Calculated properties

At the DFT-r2SCAN level, Pb4HgSeTe4 (I4/mmm) (remark: doubtful: the gap is so narrow that the bands may be inverted) shows an effective mass of electrons of 0.19 m₀.
According to PBEsol+SOC, Zr4RuAlC2 (P-6m2) has a DOS near EF (about ±0.2 eV) of 0.622 states/eV per atom.
According to PET-MAD-S 1.6 (machine-learned potential), ScCuAl4Ge2 (scandium copper aluminum germanide) (#166) (+1.2% shear strain between [0001] and [11-20]) has a strain energy Es of 0.371 meV atom⁻¹ and a tangential stress of 0.549 GPa.
At the DFT-r2SCAN level, S7Ta2TeW2 (#156) shows a calculated bandgap of 0.00 eV.
According to DFT-r2SCAN, Sr2UMgO6 (strontium uranium magnesium oxide) (#225) has a calculated lowest direct bandgap of 2.436 eV.
At the DFT-PBEsol level, intermetallic Co4Ni (#71) (-1% biaxial strain in the (100) plane) shows a cell length a of 2.453 angstrom, a b lattice parameter of 3.450 angstrom, a lattice constant c of 12.08 angstrom, a ρ of 9.563 g/cc, a mean nearest-neighbour distance of 2.404 angstrom and a shortest center-to-vertex distance in the Ni coordination polyhedron of 2.414 angstrom.
According to RPA@r²SCAN, Sc3GaO (scandium gallium oxide) (#47) has a structural energy difference relative to the Pm-3m form of 69.30 meV atom⁻¹.
According to DFT-r2SCAN, intermetallic Hf2OsAl3 (#194) has a DOS near EF (about ±0.4 eV) of 0.575 states/eV per atom, a G_VRH of 105.8 GPa, a VRH Young's modulus of 261.7 GPa, an elastic stiffness c11 of 283.7 GPa, an elastic stiffness c12 of 104.3 GPa and an elastic stiffness c13 of 99.10 GPa.
At the r²SCAN+D3(BJ) level, C7H7NO3S (#2) (at 6 GPa) shows a volume of 7.9 Å3/atom. When C7H7NO3S (P-1) at ambient pressure is measured, the volume is 10.10 Å³/atom (120 K, diffraction).
According to DFT-PBEsol, intermetallic MnPd4Pt (#12) (+2% biaxial strain in the (001) plane) has a volume of 14.8 Å3/atom.
According to DFT-r2SCAN, NaLaZr2O6 (sodium lanthanum zirconium oxide) (#123) has a ρ of 5.246 g/cc, a mean nearest-neighbour distance of 2.216 angstrom, a cell length a of 4.088 angstrom, a lattice constant c of 8.339 angstrom and an average Zr-site bond length (6 nearest neighbors) of 2.073 angstrom.
At the TM level, Ba2SrRhSe6 (barium strontium rhodium selenide) (#225) (remark: doubtful: it includes the strain energy of another functional's geometry) shows a formation enthalpy of -1.09 eV per atom.